TASK predicts that AlB7Sb8 (Imm2) has a CBM effective mass of 0.22 m_0.
r2SCAN+SOC gives the (110) surface plane of half-Heusler ZrIrAs (F-43m) (d$_{slab}$ = 4.3 Å) (remark: doubtful: it includes the strain energy of another functional's geometry) a surface energy per unit area of 1.78 J/m^2.
Measurements on FeCo2Ga (Fm-3m) find a saturation moment per atom of 1.292 μB. hybrid DFT (HSE06) predicts that Heusler FeCo$_2$Ga has a net magnetic moment μ of 1.35 Bohr magnetons per atom.
SG4 predicts that the point defect Ga$_{Si}$ in ZrCoSi (Pnma) (1/8 substitution) has a substitutional energy of 1.22 eV.
DFT (r2SCAN) gives the (110) surface plane of NiAlP (F-43m) (d$_{slab}$ = 7.7 Å) a mean nearest-neighbor separation of 2.320 Å, a slab thickness d between the centres of the outermost atoms of 5.881 Å and a minimum interatomic distance of 2.260 Å.
DFT (r2SCAN) predicts that the (110) surface plane of WPtNi (I4mm) (d$_{slab}$ = 7.7 Å) has a surface energy per unit area of 2.79 J/m^2.
PET-MAD-S 1.6 (machine-learned potential) predicts that Ba$_2$Sc$_2$Au$_2$TeSe$_5$ (Pm) (remark: doubtful: the cell and its end members may not have kept one structure) has a ΔE$_{mix}$ vs. P21/m BaScAuTe$_3$ and P21/m BaScAuSe$_3$ of 31.64 meV/atom.
DFT-PBEsol predicts that Ca2PdPtAu2Al4 (Amm2) has a B$_0$ of 93 GPa.
DFT-PBEsol predicts that the (110) surface plane of Ag$_5$Te$_2$Se (C2/c) (d$_{slab}$ = 8.7 Å) has an electron affinity χ of 5.20 eV.
DFT (r2SCAN) predicts that BaSrRh₆Zn₄ (P6/mmm) has a theoretical density of 8.611 g/cc, a mean nearest-neighbor separation of 2.657 Å, a lattice parameter a of 5.568 Å, a unit-cell edge length c of 7.929 Å, an average bond length from Sr to its 18 closest atoms of 3.345 Å and an average bond length from Ba to its 18 closest atoms of 3.355 Å.
MACE-MPA-0 (machine-learned potential) gives SrSe$_2$ (C2/c) (remark: doubtful) a V/N of 29.5 Å³ per atom.
DFT-PBEsol predicts that the point defect V$_{O}^{0}$ (next to 2 Ni and 2 Ti) in NiTi$_2$O$_5$ (Cmcm) (48-atom simulation cell, with respect to the elemental phases) has a formation energy E$_f$ of 3.61 eV.